Within PET-OMat-S (machine-learned potential), PdCu4Sn intermetallic (space group F-43m, #216) is found to have a cell volume per atom of 14.1 Å^3/atom.
InBP2 (space group Pmc2_1, #26) was studied in PET-OMAD-S (machine-learned potential), where its cell volume per atom equals 17.4 Å^3/atom.
Sn4HfS6Se4 (space group P3m1, #156) (ε_biax = -1.5% in the (0001) plane) was studied in rVV10, where its cell volume per atom equals 24.3 Å^3/atom.
Within BEEF-vdW, PdAg4Sn intermetallic (space group C2/m, #12) is found to have a cell volume per atom of 18.9 Å^3/atom.
Sc3IrGa2Al3 (space group P-62m) was studied in PBEsol, where its cell volume per atom equals 17.3 Å^3/atom.
CdZn2STe2 (space group C222) was studied in SOGGA, where its cell volume per atom equals 23.6 Å^3/atom.
Within HSE06, the yttrium tantalum arsenide YTaAs (space group I4/mmm, #139) is found to have a cell volume per atom of 20.3 Å^3/atom.
Within LDA, the yttrium silver selenide YAgSe2 (space group C2/m, #12) is found to have a cell volume per atom of 24.2 Å^3/atom.
Ta2W4Mo intermetallic (space group R-3m, #166) was studied in HSE06, where its cell volume per atom equals 16.3 Å^3/atom.
Within PET-OMat-S (machine-learned potential), the yttrium scandium gallium nitride YSc2GaN4 (space group Cmmm, #65) is found to have a cell volume per atom of 12.0 Å^3/atom.
In experiments on LaH2 (Fm-3m), the volume is 15.17 Å³/atom (diffraction). fluorite-type LaH2 (space group Fm-3m) was studied in PET-OMat-S (machine-learned potential), where its cell volume per atom equals 15.1 Å^3/atom.
When unstrained GaAgO2 (Pna21) is measured, the volume is 13.59 Å³/atom (293 K, diffraction). α-GaAgO2 (space group R-3m, #166) (uniaxially strained by -1% along [11-20]) was studied in r²SCAN, where its cell volume per atom equals 11.9 Å^3/atom.
Within r2SCAN+SOC, ordered Ca2N2Se0.5S0.5 (space group C2, #5) is found to have a cell volume per atom of 18.0 Å^3/atom.
Within HSE03, the barium ruthenium rhodium phosphide BaRuRhP2 (space group I-4m2, #119) is found to have a cell volume per atom of 19.7 Å^3/atom.
V5Cu (space group Cmmm) was studied in PBEsol, where its cell volume per atom equals 12.7 Å^3/atom.
Measurements on ZnAs2 (P21/c) find a volume of 23.29 Å³/atom (diffraction). the zinc arsenide ZnAs2 (space group Pna2_1, #33) was studied in r2SCAN+rVV10, where its cell volume per atom equals 23.0 Å^3/atom.
ordered Ba1.5Sr0.5N2Cl (space group P1, #1) was studied in LDA, where its cell volume per atom equals 21.1 Å^3/atom.
CsCaBr3 (space group P4/mbm) was studied in r²SCAN, where its cell volume per atom equals 37.0 Å^3/atom.
In2NP (space group Pmc2_1, #26) was studied in r²SCAN, where its cell volume per atom equals 20.2 Å^3/atom.
Within PET-OMAD-S (machine-learned potential), MgPt5 intermetallic (space group Cmmm, #65) (uniaxially strained by -0.75% along [100]) is found to have a cell volume per atom of 14.9 Å^3/atom.
Within PBEsol, the iron cobalt tin silicide FeCoSnSi3 (space group C2, #5) is found to have a cell volume per atom of 13.4 Å^3/atom.
Within rMS-RPBEl, AlGa2BN4 (space group R3m, #160) is found to have a cell volume per atom of 9.9 Å^3/atom.
When unstrained SnTe (Fm-3m) is measured, the volume is 31.45 Å³/atom (diffraction). rock-salt SnTe (space group Fm-3m, #225) (ε_biax = +2% in the (111) plane) was studied in r²SCAN, where its cell volume per atom equals 33.0 Å^3/atom.
Measurements on unstrained Mo (Im-3m) find a volume of 15.57 Å³/atom (diffraction). Within LDA, Mo (space group Im-3m, #229) (ε_biax = +0.8% in the (110) plane) is found to have a cell volume per atom of 15.2 Å^3/atom.